Ga substituting for Ca in scheelite-type CaMoO4 (space group I41/a) (1 in 4) was studied in PBEsol, where its theoretical widest gap near the Fermi level equals 2.065 eV and its theoretical gap between filled and empty levels equals 0.209 eV. Measurements on undoped CaMoO4 (tetragonal scheelite, I41/a) find a band gap of 4.5 eV (single crystal, optical absorption).

NaLiScSbS₄ (space group P2/m) was studied in PBEsol, where its bulk modulus equals 52 GPa.

Within HSE06, a neutral vacancy on the Au sublattice in AgAu₂InSb₂ (space group P4̄m2) (supercell size: 24 atoms) is found to have a density of states within about 0.4 eV of the Fermi level of 0.331 states/eV per atom.

MgLa₂ (space group Cmcm) was studied in r2SCAN+D4, where its density of states within about 0.2 eV of the Fermi level equals 1.153 states/eV per atom.

Within r²SCAN, neutral antisite Ti on the W sublattice in HfWTi₃C₅ (space group R3m) (supercell size: 40 atoms) is found to have a density of states within about 0.4 eV of the Fermi level of 0.217 states/eV per atom.

MnPtCo₂Ni₄B₈ (space group Cm) was studied in PBEsol, where its formation energy equals -0.33 eV per atom.

Within rVV10, a neutral In vacancy (site 2 of 6) in In3GaSe2S2 (space group P3m1) (48-atom cell) (remark: doubtful: the moment doesn't fit the electron count, so bands are partly filled on this k-mesh) is found to have a theoretical gap between filled and empty levels of 0.000 eV.

Fr₂TlAlF₆ (space group Fm3̄m) was studied in r2SCAN+D3(BJ), where its formation energy equals -3.20 eV per atom.

The (100) surface of Nb3Ge2 (space group P4/mbm) (3.4 Å film) was studied in HSE06, where its theoretical band gap equals 0.00 eV.

A (100)-oriented film of RuIn₃ (thickness ≈ 10 Å, Al substituted for the outermost In) was studied in r²SCAN, where its work function equals 4.32 eV.

Within PBEsol+D3(BJ), substitutional As on the Se site in Bi₂S₂Se (space group Immm) (As doping level: 20%) is found to have a net spin moment of the cell of 1 μB and a largest spin moment on one atom of 0.289 μB.

Within rVV10, a two-dimensional crystal of MoTlOCl₄ (space group C2) (1-layer) is found to have a largest spin moment on one atom of 0.462 μB.

Within TASK, the (110) surface of YAuAgAl (space group F-43m) (7.1 Å film) is found to have a work function of 3.25 eV.

The (100) facet of Mg₃La₂Pd₂ (space group C2/m) (slab thickness = 4.8 Å) was studied in HSE06, where its work function equals 2.58 eV.

Within HSE06, MgZn3C4N8 (space group C2) is found to have a volume of 13.6 Å³ per atom.

The (100) surface of Ti4NbGa3 (space group I4/mmm) (6.5 Å film) was studied in PBEsol, where its density of states within about 0.2 eV of the Fermi level equals 1.129 states/eV per atom.

Within PBEsol, substitutional Ag on the Ga site in D019 Fe₃Ga (space group P6₃/mmc) (substituted fraction x = 1/6) is found to have a lattice constant a of 5.126 Å, a lattice constant c of 4.130 Å, a mean distance from the doped site to its 12 nearest neighbours of 2.605 Å and a change in volume per atom of 1.799 %.

Within HSE06, neutral B at an interstitial site in Rh₈Al (space group I4/mmm) (rhodium-rich, 27 atoms/cell) (remark: doubtful: it includes the strain energy of another functional's geometry) is found to have a formation energy of -0.80 eV.

Within r²SCAN, the (111) facet of Rh₆Al₂B (space group Fm3̄m) (slab thickness = 9.0 Å) is found to have a surface energy of 1.98 J/m².

Within HSE06, substitutional C on the N site (site 1 of 2) in Sc₂Hf₃NbN₆ (space group C2/m) (substituted fraction x = 1/18) is found to have a density of states within about 0.4 eV of the Fermi level of 0.189 states/eV per atom.

ZnTiSiO₅ (space group Cc) was studied in HSE06, where its theoretical widest gap near the Fermi level equals 4.896 eV and its theoretical gap between filled and empty levels equals 4.896 eV.

Within r²SCAN, the (0001) facet of Cu₃Ge (space group P6₃/mmc) (slab thickness = 12.5 Å) is found to have a density of states within about 0.2 eV of the Fermi level of 0.285 states/eV per atom.

Within HSE06, the (001) facet of TlCO₂H (space group Pnna) (slab thickness = 8.7 Å) is found to have an electron affinity of 2.77 eV.

Within HISS, Au substituting for Ag in Ag3Sn (space group Pm-3m) (1 in 24) (remark: doubtful) is found to have a density of states within about 0.4 eV of the Fermi level of 0.240 states/eV per atom.

Within r²SCAN, substitutional Si on the Ge site in Mn₃SnGe₂ (space group P6/mmm) (substituted fraction x = 1/12) is found to have a density of states within about 0.4 eV of the Fermi level of 0.445 states/eV per atom, a spin polarisation near the Fermi level of -20.87 %, a net spin moment of the cell of 39.98 μB and a largest spin moment on one atom of 2.527 μB.

The (112̄0) facet of B₄PAsSb₂ (space group R3m) (slab thickness = 3.5 Å) was studied in vdW-DF2, where its electron affinity equals 4.22 eV.

Fe₅Pt₄Ni (space group Pmmm) was studied in PET-OMat-S (machine-learned potential) (remark: without LO-TO splitting), where its highest zone-center phonon frequency equals 261 cm⁻¹.

A neutral vacancy on the Si sublattice (next to 4 Hf, 1 Si and 4 Ta) in Hf₂Ta₃Si₄ (space group P2₁/c) (36 atoms per supercell, pure elements as reference) was studied in GAM (remark: doubtful: it includes the strain energy of another functional's geometry), where its formation energy equals 4.00 eV.

Within HSE06, Mg₂PtPd (space group Cmmm) is found to have a density of states within about 0.4 eV of the Fermi level of 0.197 states/eV per atom.

Within HSE06, a neutral vacancy on the Au sublattice (next to 1 In and 8 Mg) in Mg₃Au₂In (space group Pmc2₁) (supercell size: 24 atoms) (remark: doubtful) is found to have a density of states within about 0.4 eV of the Fermi level of 0.268 states/eV per atom.

Within vdW-DF2, neutral antisite Ir on the Zn sublattice (14-fold site) in Y₅IrZn₄ (space group P4/mmm) (40 atoms per supercell, pure elements as reference) (remark: doubtful: it includes the strain energy of another functional's geometry) is found to have a formation energy of -1.65 eV.

The (100) facet of MnFe₂Ni₃ (space group C2/m) (slab thickness = 14.9 Å) was studied in LDA, where its net magnetic moment equals 1.73 μB per atom.